Calculated properties

Task: estimate the r²SCAN result for Fe2Sb [P-3m1, #164].
Answer: formation energy from the elements 0.09 eV atom⁻¹

Task: estimate the r²SCAN+U result for Cu2Y2O5 [Pnma, #62].
Answer: formation energy from the elements -2.51 eV atom⁻¹
In the lab, Cu2Y2O5 (Pna21) shows a formation enthalpy of -2210 kJ/mol (powder, 298.15 K).

Q: What does r²SCAN+rVV10 give for ThTe2 [Pnma]?
A: The formation energy from the elements is -1.42 eV atom⁻¹.

Task: estimate the r²SCAN result for CaSc2TeO7 [Cmcm].
Answer: formation energy from the elements -2.82 eV atom⁻¹

Task: estimate the r²SCAN result for Rh5Cd2SiB2 [Pmmm].
Answer: formation energy from the elements -0.45 eV atom⁻¹

Task: estimate the r²SCAN+rVV10 result for GaNaOS [Cmc21, #36].
Answer: formation energy from the elements -1.65 eV atom⁻¹

Task: estimate the r²SCAN result for FeTiB6 [Pmn21, #31].
Answer: formation energy from the elements -0.45 eV atom⁻¹

Q: What does HSE06 give for ZnCdHg2Se4 [I-42m, #121]?
A: The formation energy from the elements is -0.56 eV atom⁻¹.

Q: What does r²SCAN give for Cr23C6-type Fe23B6?
A: The formation energy from the elements is -0.12 eV atom⁻¹.

Task: estimate the r²SCAN result for Pr2TeSe2 [Pnma, #62].
Answer: formation energy from the elements -2.06 eV atom⁻¹

Q: What does r²SCAN give for W2TeSe3 [R3m, #160]?
A: The formation energy from the elements is -0.47 eV atom⁻¹.

Q: What does r²SCAN give for LiTi5N6 [C2/m]?
A: The formation energy from the elements is -1.83 eV atom⁻¹.

Q: What does r²SCAN give for V2LaSr5O7N3 [P21, #4]?
A: The formation energy from the elements is -2.51 eV atom⁻¹.

Task: estimate the r²SCAN+D4 result for Nb2Te [P4/nmm, #129].
Answer: formation energy from the elements -0.35 eV atom⁻¹

Task: estimate the HSE06+D3 result for Sn19In2Sr19O40 [C2, #5].
Answer: formation energy from the elements -2.01 eV atom⁻¹

Task: estimate the r²SCAN+rVV10 result for KBaBiB2O6 [C2/m, #12].
Answer: formation energy from the elements -2.44 eV atom⁻¹

Q: What does HSE06 give for AlGaO3 [R-3, #148]?
A: The formation energy from the elements is -2.54 eV atom⁻¹.

Q: What does r²SCAN give for Hf2In2N [R-3m]?
A: The formation energy from the elements is -0.89 eV atom⁻¹.

Q: What does r²SCAN+D4 give for Sb2AsSe2 [C2/m]?
A: The formation energy from the elements is -0.20 eV atom⁻¹.

Task: estimate the r²SCAN result for V4Al2O13 [P-1, #2].
Answer: formation energy from the elements -2.70 eV atom⁻¹

Q: What does r²SCAN give for KTaN2 [Pna21]?
A: The formation energy from the elements is -1.12 eV atom⁻¹.

Q: What does r²SCAN give for Zn5MgO6 [P31m, #157]?
A: The formation energy from the elements is -1.84 eV atom⁻¹.

Task: estimate the vdW-DF-cx result for ZrTe2 [P-3m1, #164].
Answer: formation energy from the elements -0.89 eV atom⁻¹
As measured, it has a formation enthalpy of -294.1 kJ/mol (powder, 298.15 K, fluorine combustion calorimetry).

Task: estimate the r²SCAN+rVV10 result for Ga4Ag3Se8 [P-4, #81].
Answer: formation energy from the elements -0.49 eV atom⁻¹